DFT results

At the r2SCAN level, Bi2 O7 Te2 [C2/m, no. 12] (under uniaxial strain of +2% in the [100] direction, other dimensions fixed) shows an energy relative to the unstrained cell of 2.874 meV/atom and a uniaxial stress, positive in tension of 2.675 GPa. At the BEEF-vdW level, Mo1 Nb2 V1 [Fm-3m, no. 225] shows an elastic constant C44 of 28.87 GPa, a Poisson's ratio (Hill average) of 0.398, a longitudinal speed of sound in a polycrystal of 5.429 km/s, a transverse speed of sound in a polycrystal of 2.235 km/s and an elastic Debye temperature of 296.3 K. According to HSE06, Al1 In1 Sc1 Zr1 [I4/mmm, no. 139] (remark: without LO-TO splitting) has a highest zone-center phonon of 301 cm⁻¹. According to r2SCAN, Ac1 H6 Rh1 [R-3m, no. 166] has a hole mass (harmonic mean over directions) of 0.493 m_e. According to PBEsol+D3(BJ), ordered Zn0.5Hg0.5Se [P3m1, no. 156] (remark: doubtful: it includes the strain energy of another functional's geometry) has a formation energy of -0.31 eV per atom. According to r2SCAN, Hf4 Si4 Ta1 W3 [I-42m, no. 121] (-0.75% isotropic strain within the (001) plane) has a volume of 16.8 Å³ per atom. According to r2SCAN, Cu1 In3 Ni1 [P3m1, no. 156] (cell parameters taken from PdNiIn3) has a resistivity times mean free path, ρλ (along c) of 21.74 10⁻¹⁶ Ω m². As measured, unstrained In1 N1 (P63mc) has a volume of 15.39 Å³/atom (diffraction). At the SOGGA11 level, In1 N1 [F-43m, no. 216] (+2% [110] uniaxial strain) shows a volume of 15.8 Å³ per atom. According to HSE06, As1 B4 N2 P1 [P3m1, no. 156] (remark: doubtful) has a calculated band gap of 0.38 eV. At the optB86b-vdW level, As4 S5 [P2_1, no. 4] shows a calculated band gap of 1.69 eV. At the r²SCAN0 level, Pt1 Se6 Sn1 Ti1 [P312, no. 149] (at p = 3 GPa) shows a calculated smallest direct gap of 1.470 eV. At the r2SCAN level, Rb1 S5 Tl1 [Cm, no. 8] shows a volume of 29.3 Å³ per atom. At the r2SCAN level, Au1 Cu1 Pd1 Sn1 [I-4m2, no. 119] shows a density of 12.37 g/cm³, a mean distance to the nearest neighbour of 2.806 Å, a lattice constant a of 4.163 Å, a lattice constant c of 7.527 Å and a mean distance from the Au site to its 12 nearest neighbours of 2.852 Å. At the HSE06 level, Ga2 V2 Y1 [I4/mmm, no. 139] shows a calculated band gap of 0.00 eV. According to r2SCAN, As1 La2 O2 Sb1 Zn2 [P4mm, no. 99] ((001) biaxial strain, ε∥ = +2.4%, ε⊥ = 0) (remark: without LO-TO splitting) has a highest zone-center phonon of 388 cm⁻¹. According to PBEsol, Ba2 Hf1 S2 Te2 [I4/mmm, no. 139] has a bulk modulus of 51 GPa. At the SevenNet-0 (machine-learned potential) level, ordered Mg0.5Cd0.5S [R-3m, no. 166] (remark: without LO-TO splitting) shows a highest zone-center phonon of 372 cm⁻¹. At the DD-r²SCANH level, Ba2Sr2P2O [I4/mmm] shows a calculated smallest direct gap of 1.600 eV. At the PBEsol level, GaAl2As3 [I-4m2] (+1.2% biaxial strain in the (110) plane) shows an energy relative to the unstrained cell of 2.119 meV/atom and a mean in-plane stress, positive in tension of 1.261 GPa. At the rev-vdW-DF2 level, 3R-MoS2 [R3m] (+3% uniaxial strain along [11-20]) shows a calculated band gap of 0.77 eV. At the r²SCAN+D3(BJ) level, Ba2 Br1 Lu1 O3 [P4/nmm, no. 129] shows a static dielectric constant of 22.1. At the r2SCAN level, Ag1 Au1 Ta10 [C2/m, no. 12] shows a density of states within about 0.4 eV of the Fermi level of 0.912 states/eV per atom, a highest zone-centre vibration of the computed cell of 179.9 cm⁻¹ and an energy of mixing from Ta5Au and Ta5Ag in the Cmmm structure of -2.827 meV/atom. According to optB88-vdW, Ga1 O4 Ta1 [Cmmm, no. 65] (+1% [010] uniaxial strain) has an energy relative to the unstrained cell of 0.655 meV/atom and a uniaxial stress, positive in tension of 2.174 GPa. At the optB88-vdW level, MgZn3S2Te2 [Pm] (remark: doubtful: it includes the strain energy of another functional's geometry) shows a formation energy of -0.75 eV per atom. According to LDA, Ir1 Ru2 W1 [Cmcm, no. 63] (remark: doubtful: it includes the strain energy of another functional's geometry) has a formation energy of -0.24 eV per atom. According to r2SCAN, Sn2Ge3SSe4 [R3m] (remark: doubtful: it relaxed to a cell whose proportions differ from the given one's by over 8%) has a formation energy of -0.26 eV per atom. According to mBEEF, alpha-quartz GeO2 (+0.8% [1-100] uniaxial strain) has an energy relative to the unstrained cell of 0.037 meV/atom and a uniaxial stress, positive in tension of -0.230 GPa. According to r2SCAN, ordered Ba0.5Sr0.5SbO2Cl [Amm2, no. 38] has a formation energy of -2.32 eV per atom. According to r²SCAN+D3(BJ), As1 La1 O1 Zn1 [R-3m, no. 166] has a hole mass (harmonic mean over directions) of 0.363 m_e. At the HSE06 level, AuInTe2 [P1] (+1.6% biaxial strain in the (001) plane) shows a calculated band gap of 1.56 eV. According to PBEsol, Pd3In [Pm-3m] (+1.6% uniaxial strain along [110], other dimensions held) (remark: without LO-TO splitting) has a highest zone-center phonon of 198 cm⁻¹. According to PET-OMAD-S (machine-learned potential), ordered ZrSiTe0.5Se0.5 [P4mm, no. 99] has a shear modulus (Hill average) of 54.00 GPa, a Young's modulus (Hill average) of 132.8 GPa, an elastic constant C11 of 184.9 GPa, an elastic constant C12 of 68.25 GPa, an elastic constant C13 of 63.92 GPa and an elastic constant C33 of 71.85 GPa.